When magnesium germanium nitride (MgGeN$_{2}$) in R-3m is calculated with PBE, the calculated smallest direct gap is 2.675 eV. In the lab, MgGeN2 (Pna21) shows a band gap of 4.28 eV (film, optical transmittance). When NaLiNb$_{2}$O$_{6}$ in R3 (+2% biaxial strain in the (0001) plane) is calculated with PBEsol, the strain normal to the (0001) plane is -1.077 %. When Ba$_{2}$HfSi$_{2}$O$_{8}$ in P4bm is calculated with r2SCAN+rVV10, the calculated smallest direct gap is 4.863 eV. When clinopyroxene MgGeO3 in C2/c (at 3 GPa) is calculated with HSE06@PBE, the calculated band gap is 4.26 eV. Experiment gives MgGeO3 (Pbca) at ambient pressure an optical gap of 5.68 eV (polycrystal, 295 K, diffuse reflectance). We ran PBEsol on Fe4CoPd5 in P4/mmm and found that its volume is 13.1 Å³/atom. We ran r2SCAN on ordered Ga$_{0.75}$Al$_{0.25}$N in Cmmm and found that its lowest optical phonon at the zone centre (negative if imaginary) is 168.5 cm⁻¹. We ran PBE on ordered Mo$_{0.5}$W$_{0.5}$O$_{3}$ in P4mm (-3.6% uniaxial strain along [110], other dimensions held) (remark: doubtful: the cells may differ in a second way, such as a distortion that only some of them made, so their differences needn't come from the stated change) and found that its mean distance to the nearest neighbour is 1.801 Å and its longest distance from O to its first shell of neighbours is 1.931 Å. We ran GLLB-SC on GeSiO4 in Cmmm (+3% biaxial strain in the (001) plane, other dimensions held) and found that its calculated smallest direct gap is 4.673 eV. We ran PBEsol on TaSnS$_{2}$ in P6$_{3}$/mmc and found that its volume is 20.4 Å³/atom. Experimentally, it has a volume of 20.49 Å³/atom (diffraction). We ran PBEsol on CsAgO in I4/mmm (at 2 GPa) and found that its change in volume is -7.005 %. We ran Vashishta (force field) on low cristobalite (silicon dioxide) (-1% uniaxial strain along [110]) and found that its volume is 13.5 Å³/atom. Experiment gives unstrained SiO2 (P41212) a volume of 14.35 Å³/atom (diffraction). When potassium tantalum oxide (KTaO$_{3}$) in Pm-3m is calculated with RPBE, the volume is 13.3 Å³/atom. Measurements on it find a volume of 12.69 Å³/atom (298 K, diffraction). When SrZn$_{2}$Sb$_{2}$ in P-3m1 (+1.5% uniaxial strain along [11-20]) is calculated with r2SCAN, the volume is 27.5 Å³/atom. In the lab, unstrained SrZn2Sb2 (P-3m1) shows a volume of 27.06 Å³/atom (diffraction). When BaTi$_{2}$SnS$_{6}$ in P4/mmm (at 1 GPa) is calculated with PBEsol (remark: doubtful), the density of states within about 0.2 eV of the Fermi level is 0.260 states/eV per atom. We ran PBE on titanium monocarbide (TiC) in P-6m2 and found that its formation energy is -0.23 eV/atom. In experiments on TiC (Fm-3m), the formation enthalpy is -184.1 kJ/mol (298.15 K, oxygen bomb calorimetry). When Y$_{3}$InC in Pm-3m (+2.4% biaxial strain in the (110) plane, other dimensions held) is calculated with PET-OMat-S (machine-learned potential), the lowest optical phonon at the zone centre (negative if imaginary) is 82.55 cm⁻¹. We ran LDA on rock-salt zirconium mononitride and found that its volume is 11.6 Å³/atom. Measurements on ZrN (Fm-3m) find a volume of 11.99 Å³/atom (diffraction). When MgScGaO$_{4}$ in R3m (+1.5% biaxial strain in the (0001) plane) is calculated with mBJ, the calculated band gap is 5.22 eV. We ran PBE on Li2NbAsO6 in R-3 and found that its hole mass (harmonic mean over directions) is 2.232 m_e. When ZrCuPb$_{2}$ in P4/nmm (+2.4% biaxial strain in the (001) plane) is calculated with PBEsol, the density of states within about 0.2 eV of the Fermi level is 0.531 states/eV per atom and the mean in-plane stress, positive in tension is 2.828 GPa. We ran LDA on gallium(III) arsenide (GaAs) in P6$_{3}$mc (on the lattice of InAs) and found that its calculated band gap is 0.00 eV. As measured, unstrained GaAs (zincblende, F-43m) has a band gap of 1.4 eV. We ran PBE on rutile stannic oxide in P4$_{2}$/mnm (remark: without LO-TO splitting) and found that its highest zone-center phonon is 682 cm-1. As measured, it has a highest zone-centre phonon of 776 cm⁻¹ (rutile, B2g Raman). We ran RPBE on a nanosheet of Ti$_{2}$N$_{2}$FBr and found that its calculated smallest direct gap is 0.633 eV. We ran r2SCAN on ordered Mg$_{0.5}$Zn$_{0.5}$O in R-3m and found that its lattice constant a is 3.001 Å, its lattice constant c is 14.63 Å, its density is 5.315 g/cm³ and its mean distance to the nearest neighbour is 2.107 Å.